Computed values

| crystal | symmetry | observed | method | volume [Å³/atom] |
|---|---|---|---|---|
| monoclinic Hf-Ti-In compound Hf$_2$Ti$_4$In$_3$ | C2/m | - | GGA-PBEsol | 19.1 |
| tetragonal Pb$_2$SnSSe$_2$ | I4/mmm | - | MACE-MPA-0 (machine-learned potential) | 28.6 |
| Ni2Si | Pmmn | Ni2Si (P63/mmc): volume 10.22 Å³/atom (diffraction) | r²SCAN | 10.8 |
| monoclinic La$_4$BiP$_2$Te | P2/m | - | r²SCAN | 31.4 |
| monoclinic SnGe$_5$ (tin germanide) | P2$_1$/m | - | rev-vdW-DF2 | 26.1 |
| VHf3NbC5 | Imm2 | - | GGA-PBEsol | 11.3 |
| tetragonal Ba$_5$Pb$_3$O$_8$ (barium lead oxide) | I4mm | - | rev-vdW-DF2 | 19.6 |
| cubic ordered Sr$_3$Al$_{0.5}$Ga$_{0.5}$O | Fm-3m | - | HSE06 | 27.4 |
| SnPt3S8 | P2/m | - | r2SCAN+D3(BJ) | 19.9 |
| LaZrCu | Cmcm | - | r2SCAN+D3(BJ) | 23.0 |
| Ni10As2TeSe3 | Amm2 | - | rev-vdW-DF2 | 15.0 |
| monoclinic Sn$_6$Te$_2$Se$_3$ | C2 | - | r²SCAN | 29.4 |
| tetragonal ordered BaHf$_{0.5}$Ti$_{0.5}$S$_3$ | P4mm | - | SevenNet-l3i5 (machine-learned potential) | 24.0 |
| orthorhombic ordered Rb$_{0.75}$K$_{0.25}$Na$_{0.5}$Li$_{0.5}$Te | Fmm2 | - | PET-OMat-S (machine-learned potential) | 35.3 |
| Ag8Cu | R-3 | - | MEAM (force field) | 16.3 |
| cubic CsRbNbVN$_4$ | F-43m | - | HSE06 | 19.4 |
| V3C | Pnma | - | r²SCAN | 10.9 |
| tetragonal Ni-Cu-Al compound Ni$_2$CuAl$_4$ | I4/mmm | - | GGA-PBEsol | 13.4 |
| tetragonal BSi$_2$P | I-42d | - | LDA | 15.0 |
| monoclinic Ca$_4$CuNi$_3$Si$_8$ (calcium copper nickel silicide) | C2/m | - | HSE06 | 17.6 |
| monoclinic ordered GeGaBiSe$_{0.5}$S$_{0.5}$ | Pm | - | r2SCAN+D3(BJ) | 27.3 |
| monoclinic ordered Mn$_2$Ga$_{0.5}$Al$_{2.5}$ | C2/m | - | SevenNet-l3i5 (machine-learned potential) | 14.7 |
| rhombohedral Sc$_2$SnSe (scandium tin selenide) | R-3m | - | GGA-PBEsol | 21.7 |
| tetragonal TaWN (tantalum tungsten nitride) | P4/nmm | - | HSE06 | 12.3 |